CuSO4 in Pnma; BEEF-vdW; atomic volume 12 Å^3/atom [observed: volume 11.36 Å³/atom (diffraction)]